First-principles data

wolframite-type GaTaO4, Ga-site Pt (PtGa), 25% Pt-doped by DD-r2SCANH (remark: doubtful) => calculated largest Eg near the Fermi energy 2.055 eV [measured: undoped GaTaO4 (P2/c): band gap 4.61 eV (powder, diffuse reflectance)]